Computed values

We ran PBEsol on VS (Cm) and found that its atomic volume is 13.5 Å³ per atom. Experimentally, VS (P63/mmc) has a volume of 14.21 Å³/atom (diffraction).

When tetragonal AgCuHgSnS$_4$ (I$\bar{4}$) is calculated with PBE0, the computed direct band gap is 1.495 eV.